Computed values

Compound; Space group; System; Theory; Remark; Highest Γ-point phonon frequency [cm-1]; measured
cadmium hafnium oxide (CdHfO3); No. 148; -; LDA; without LO-TO splitting; 668; -
MgInBr2Cl; P4/mmm; +2% uniaxial strain along [110]; r²SCAN; without LO-TO splitting; 330; -
Ag4TiTe4; I-42m; -; PET-OMAD-S+D3(BJ) (machine-learned potential); without LO-TO splitting; 252; -
potassium indium ruthenium hydride (KInRuH6); No. 149; -; r²SCAN; without LO-TO splitting; 1956; -
Ge6SiC; No. 156; biaxial ε∥ = +0.75%, (0001) plane; GFN1-xTB (tight binding); without LO-TO splitting; 540; -
VRhSb; F-43m; at 2.5 GPa; PBEsol; without LO-TO splitting; 233; -
Ni3S2; R32; -; MACE-MPA-0 (machine-learned potential); without LO-TO splitting; 275; highest zone-centre phonon = 351 cm⁻¹ (Raman)
Ir-Pt-Cu-Al compound Ir2PtCuAl4; No. 21; -; MACE-MPA-0 (machine-learned potential); without LO-TO splitting; 424; -
tetragonal LiYO2; -; -; r2SCAN+D3(BJ)-ATM; without LO-TO splitting; 513; -
Co-Pt compound CoPt3; No. 166; -; PBEsol; without LO-TO splitting; 265; -
ScAgCuIn; F-43m; -; AM05; without LO-TO splitting; 225; -
B3N2P; I-4m2; -; PBEsol; without LO-TO splitting; 1035; -
Ti-Ta-Nb-Ir compound TiTaNbIr; No. 216; -; optB88-vdW; without LO-TO splitting; 249; -
HgAlSBr; No. 156; in the HgAlSCl lattice; PET-MAD-S 1.6+D3(BJ) (machine-learned potential); without LO-TO splitting; 529; -
CaSnAs2O8; No. 12; in the CaSnP2O8 lattice; HSE06; without LO-TO splitting; 990; -
Ti-Pt compound Ti3Pt; No. 223; -; EAM (force field); without LO-TO splitting; 419; -
Mg2Cd4TeSSe4; No. 12; biaxial ε∥ = -0.75%, (001) plane; N12; without LO-TO splitting; 234; -
CsLiSnBr4Cl2; No. 5; biaxial ε∥ = -1%, (001) plane; r²SCAN; without LO-TO splitting; 297; -
L10 FePt; P4/mmm; +3% uniaxial strain along [100], other dimensions held; HSE12s; without LO-TO splitting; 202; -
zinc silver indium telluride (Zn2AgInTe4); No. 121; -; PBEsol; without LO-TO splitting; 176; -
Ti-Co-Al compound TiCoAl5; No. 123; -; PET-OMat-S (machine-learned potential); without LO-TO splitting; 368; -
cesium magnesium hydride (Cs2MgH4); No. 139; uniaxial [100] strain of -0.8%; AM05; without LO-TO splitting; 987; -
K2Mg2Si2O7; No. 162; under 3 GPa pressure; SevenNet-0+D3(BJ) (machine-learned potential); without LO-TO splitting; 921; -
RbMg4P2As; P4/mmm; +2.4% uniaxial strain along [100]; r²SCAN; without LO-TO splitting; 360; -